Rb2BaOsO6 (No. 12) by r2SCAN => mean atomic volume 18 Å³/atom
LuTiO3 perovskite by r2SCAN+U => mean atomic volume 11 Å³/atom
TaNbO4 (No. 12) by HSE06 => mean atomic volume 13 Å³/atom
Mg3SnO (No. 221) by r2SCAN => mean atomic volume 16 Å³/atom
NdPdBr (No. 164) by r2SCAN+rVV10 => mean atomic volume 28 Å³/atom
CsCd4As3 (P4/mmm) by r2SCAN => mean atomic volume 28 Å³/atom; vs experiment: volume = 27.29 Å³/atom (200 K, diffraction)
ZrFe3Ge2 (No. 194) by r2SCAN => mean atomic volume 15 Å³/atom
Cu2ZnSnS4 (I-4) by HSE06 => mean atomic volume 20 Å³/atom; vs experiment: volume = 20.02 Å³/atom (293 K, diffraction)
Zn3SeS2 (No. 44) by r2SCAN => mean atomic volume 21 Å³/atom
Sr4MnTi3O12 (R-3m) by r2SCAN+U => mean atomic volume 12 Å³/atom
Ta3O8 (No. 51) by r2SCANh => mean atomic volume 13 Å³/atom; vs experiment: volume = 13.02 Å³/atom (diffraction)
AgMg2GaTe4 (No. 82) by r2SCAN => mean atomic volume 32 Å³/atom
MnCr2Se4 (C2/m) by r2SCAN => mean atomic volume 20 Å³/atom
NdGaTe2 (No. 11) by r2SCAN+rVV10 => mean atomic volume 28 Å³/atom
LiNiVO4 (No. 91) by r2SCAN+U => mean atomic volume 10 Å³/atom
rocksalt MnO (No. 225) by r2SCAN+rVV10 => mean atomic volume 11 Å³/atom; vs experiment: volume = 10.96 Å³/atom (diffraction)
CaAs2P (No. 2) by r2SCAN+rVV10 => mean atomic volume 22 Å³/atom
K2AlF5 (No. 123) by r2SCAN => mean atomic volume 16 Å³/atom; vs experiment: volume = 16.45 Å³/atom (diffraction)
Ca2Pt3Si5 (No. 72) by r2SCAN => mean atomic volume 17 Å³/atom
Ti3MnCo4 (R-3m) by r2SCAN => mean atomic volume 13 Å³/atom
Sn5W8O22 (No. 176) by HSE06 => mean atomic volume 14 Å³/atom
ScRe2 (No. 227) by r2SCAN => mean atomic volume 17 Å³/atom; vs experiment: ScRe2 (P63/mmc): volume = 17.23 Å³/atom (diffraction)
Pt2SnBi3 (R-3) by r2SCAN+rVV10 => mean atomic volume 25 Å³/atom
ZrTi3C4 (No. 65) by r2SCAN => mean atomic volume 11 Å³/atom